Simulation summary

When BaCaW2O8 in I-4m2, #119 (cell parameters taken from BaSrW2O8) is calculated with DSH, the calculated smallest direct gap is 8.389 eV.

When KTlTeSe4 in Cm (+1.6% biaxial strain in the (001) plane) is calculated with HSE, the calculated smallest direct gap is 1.569 eV.

We ran evGW0@r2SCAN on B2NP in Pmn2_1, #31 (applied [100]–[010] shear of +1.8%) and found that its calculated smallest direct gap is 1.754 eV.

We ran HLE16 on ordered Rb2Se0.5Te0.5 in R-3m, #166 and found that its calculated smallest direct gap is 3.236 eV.

When Mg3Cd2HgTe6 in P3m1 is calculated with B3LYP, the calculated smallest direct gap is 1.724 eV.

We ran HSE on beta-BeO (+1.5% (110) biaxial strain) and found that its calculated smallest direct gap is 8.898 eV. As measured, unstrained BeO (wurtzite, P63mc) has a band gap of 10.6 eV.

When MgAg2GeS4 in I-42m, #121 is calculated with HSE, the calculated smallest direct gap is 2.023 eV.

When ringwoodite (Mg2SiO4) ([111] axis strained by +3%, remaining dimensions unchanged) is calculated with GLLB-SC, the calculated smallest direct gap is 8.403 eV. Experiment gives unstrained Mg2SiO4 (forsterite, Pnma) a band gap of 8.7 eV (300 K, normal-incidence specular reflectance).

We ran HSE on CaTlSCl in R3m, #160 and found that its calculated smallest direct gap is 3.849 eV.

We ran SCAN on ordered AlP0.5As0.5 in R3m, #160 (+1.5% (0001) biaxial strain) and found that its calculated smallest direct gap is 2.485 eV.

When LiBaAs in P4/nmm, #129 is calculated with AM05, the calculated smallest direct gap is 0.210 eV.

We ran GGA-PBEsol on CaS2 in Immm, #71 (cell parameters taken from BaS2) and found that its calculated smallest direct gap is 1.799 eV.

When HfZrS2Se2 in C2/m is calculated with HISS, the calculated smallest direct gap is 1.518 eV.

When CdZn4Se4Te in R3m, #160 (+0.8% (11-20) biaxial strain) is calculated with HSE, the calculated smallest direct gap is 0.572 eV, the energy relative to the unstrained cell is 1.061 meV/atom and the mean in-plane stress, positive in tension is 0.834 GPa.

We ran HSE03 on TaRuP in F-43m, #216 and found that its calculated smallest direct gap is 2.080 eV.

When ordered Cd0.75Hg0.25S in Amm2, #38 is calculated with HISS, the calculated smallest direct gap is 2.015 eV.